Ba4AsS2 (#63)
functional: HSE06
computed direct band gap: 0.32 eV

InTa6Cl18 (R-3)
functional: r2SCAN
computed direct band gap: 0.31 eV
computed band gap including spin-orbit coupling: 0.28 eV

Cs4Pr6OsI13 (#12)
functional: r2SCAN+rVV10
remark: 4f levels left out
computed direct band gap: 0.27 eV
computed band gap including spin-orbit coupling: 0.20 eV

Sm2Ti2O5S2 (I4/mmm), on the r2SCAN structure
functional: G₀W₀@r2SCAN
remark: 4f levels left out
computed direct band gap: 2.36 eV
lab value: band gap 2.1 eV

monoclinic copper germanium sulfide, r²SCAN-relaxed geometry
functional: G₀W₀@PBE
computed direct band gap: 0.73 eV
lab value: band gap 1.59 eV (exciton photoluminescence)

Sr4V2O4(Se2O5)(SeO3)4 (#43), r²SCAN-relaxed geometry
functional: G₀W₀@HSE06
computed direct band gap: 5.44 eV
lab value: band gap 2.66 eV (powder, UV-vis diffuse reflectance)

CsRb2O (C2/c)
functional: r2SCAN+rVV10
computed direct band gap: 0.39 eV

K3Cu3Th2S7 (Cmcm), on the r2SCAN structure
functional: G₀W₀@PBE
computed direct band gap: 2.73 eV
lab value: optical gap 2.49 eV (at an unstated temperature, by optical spectroscopy)

K2Hg2NiBr8 (C2/m)
functional: HSE06
computed direct band gap: 2.75 eV
computed band gap including spin-orbit coupling: 2.74 eV

RbOsOBr4 (C2/m)
functional: HSE06
computed direct band gap: 0.60 eV

CsCo2Se2 (I4/mmm)
functional: HSE06
computed direct band gap: 1.40 eV

Mg2TiO4 (P4122)
functional: GW (G₀W₀@r2SCAN)
computed direct band gap: 5.88 eV

NaNpF4 (#141)
functional: r2SCAN
computed direct band gap: 1.97 eV

Sr2MgIrO6 (#87)
functional: r2SCAN
computed direct band gap: 0.63 eV
computed band gap including spin-orbit coupling: 0.42 eV

geikielite (magnesium titanate) (#148), r²SCAN-relaxed geometry
functional: evGW0
computed direct band gap: 6.26 eV
lab value: band gap 3.7 eV (geikielite)

Pb2V2O5(SeO3)2 (#2), r²SCAN-relaxed geometry
functional: G₀W₀@PBE
computed direct band gap: 4.11 eV

MgInRhO4 (P4122)
functional: GW (G₀W₀@r2SCAN)
computed direct band gap: 2.75 eV
computed band gap including spin-orbit coupling: 2.56 eV
computed smallest direct gap including spin–orbit coupling (SOC): 2.75 eV

Fr2CuF8 (#139)
functional: HSE06
computed direct band gap: 2.28 eV
computed band gap including spin-orbit coupling: 2.28 eV

K2MgOs3O12 (R-3m)
functional: HSE06
computed direct band gap: 0.60 eV

palladium diphosphide (PdP2) (#15)
functional: GW (G₀W₀@r2SCAN)
computed direct band gap: 1.18 eV
computed band gap including spin-orbit coupling: 0.80 eV
computed smallest direct gap including spin–orbit coupling (SOC): 1.17 eV
lab value: band gap 0.65 eV

iridium triantimonide (IrSb3) (#204), r²SCAN-relaxed geometry
functional: G₀W₀@r2SCAN, plus r2SCAN's shift by spin-orbit coupling
computed direct band gap: 0.52 eV

Sr3Fe(CN)3 (#147)
functional: r2SCAN
computed direct band gap: 0.59 eV

TbVO3 (P21/c)
functional: HSE06
remark: 4f levels left out
computed direct band gap: 2.79 eV

AgCu2NbSe4 (P-42m)
functional: GW (G₀W₀@r2SCAN)
computed direct band gap: 2.75 eV
computed band gap including spin-orbit coupling: 2.21 eV
computed smallest direct gap including spin–orbit coupling (SOC): 2.73 eV